{"compound": "InScSeTe2", "space_group": "R-3m", "method": "HSE06", "calculated Eg [eV]": 0.7}
{"compound": "Si6CSn4Ge", "space_group": "P1", "method": "r2SCAN", "remark": "doubtful: the gap is so narrow that the bands may be crossed or inverted", "calculated Eg [eV]": 0.0}
{"compound": "Zn2PtY3", "space_group": "P4/mmm", "method": "HSE06", "calculated Eg [eV]": 0.0}
{"compound": "CoNiTa4", "space_group": "I422", "system": "uniaxial [001] strain of +0.5%", "method": "LDA", "calculated Eg [eV]": 0.0}
{"compound": "Zn2Au3Sr", "space_group": "P6/mmm", "method": "HISS", "calculated Eg [eV]": 0.0}
{"compound": "HfSiC2", "space_group": "P3m1", "system": "+1% uniaxial strain along [0001]", "method": "MN12-SX", "calculated Eg [eV]": 1.9}
{"compound": "AgAlS2 (silver aluminum sulfide)", "space_group": "P3m1", "method": "r2SCAN", "calculated Eg [eV]": 2.4, "measured": "AgAlS2 (I-42d): band gap = 3.13 eV (single crystal, room-temperature gap)"}
{"compound": "SnIr7", "space_group": "Fm-3m", "method": "HSE06", "calculated Eg [eV]": 0.0}
{"compound": "AlGaB2P4", "space_group": "Pm", "method": "PBE0", "calculated Eg [eV]": 1.8}
{"compound": "BiZn2Ba2SbF2", "space_group": "P4mm", "method": "BLYP", "calculated Eg [eV]": 0.0}
{"compound": "BiYNa2Te3Se", "space_group": "Pm", "system": "biaxially strained by +1% in the (010) plane", "method": "HISS", "calculated Eg [eV]": 2.3}
{"compound": "RbCO3", "space_group": "R-3c", "method": "r2SCAN+SOC", "calculated Eg [eV]": 0.0}
{"compound": "Zn3MgSe2Te2", "space_group": "P3m1", "system": "biaxially strained by -1.2% in the (0001) plane", "method": "LDA", "calculated Eg [eV]": 0.6}
{"compound": "LuScAsTe", "space_group": "R3m", "method": "HISS", "calculated Eg [eV]": 0.0}
{"compound": "Pb2Cs2I5Br", "space_group": "Amm2", "method": "HSE06", "calculated Eg [eV]": 2.1}
{"compound": "In2Ga2AsSb3", "space_group": "P-4m2", "system": "on the lattice of In2Al2AsSb3", "method": "HSE06", "calculated Eg [eV]": 0.2}